Simulation summary

With MACE-MPA-0 (machine-learned potential), we obtain for Bi4AsO4I in #12 a compression modulus of 43 GPa. Calculations on Sn6S5Se in #164 (lattice fixed to that of Pb6S5Se) with PBEsol yield a compression modulus of 42 GPa. Calculations on Li6LaYSb4 in P2/m with SevenNet-0+D3(BJ) (machine-learned potential) yield a compression modulus of 50 GPa. With PET-OMat-S (machine-learned potential), we obtain for Cu2PbNP in #123 a compression modulus of 82 GPa. With PBE+SOC, we obtain for cubic RbPbI3 in Pm-3m a compression modulus of 14 GPa. Calculations on wurtzite indium nitride in #186 with PBE+D3(BJ) yield a compression modulus of 128 GPa. In the lab, it shows a bulk modulus of 125.5 GPa (wurtzite, fitted with unusually high pressure derivative 12.7, angle-dispersive X-ray diffraction). Calculations on Sr3BAsO3 in #194 with MACE-MPA-0 (machine-learned potential) yield a compression modulus of 58 GPa. With PET-OMat-S+D3(BJ) (machine-learned potential), we obtain for AuGaBr4 in #12 a compression modulus of 14 GPa. Calculations on Sc2O2Te in I4/mmm with PBE yield a compression modulus of 90 GPa. With MACE-MPA-0 (machine-learned potential), we obtain for K2NbBiO6 in #225 a compression modulus of 122 GPa. Calculations on Sr2ZrTiO6 in #123 with PBEsol yield a compression modulus of 174 GPa. With PBE, we obtain for fcc copper (remark: doubtful) a compression modulus of 142 GPa. As measured, it has a bulk modulus of 137.1 GPa (300 K, ultrasonic pulse-echo). Calculations on cubic strontium zirconate in #221 with PET-OMAD-S (machine-learned potential) yield a compression modulus of 157 GPa. Experimentally, SrZrO3 (Pnma) has a bulk modulus of 157 GPa (powder, quoted from McKnight et al. and Knight and Bull). Calculations on PtNi3GeSi3 in #6 with SevenNet-l3i5 (machine-learned potential) yield a compression modulus of 154 GPa. Calculations on MnZrO3 in #161 with SevenNet-0 (machine-learned potential) yield a compression modulus of 142 GPa. With PBE, we obtain for ordered Ta0.5Nb0.5Ru in #123 a compression modulus of 235 GPa.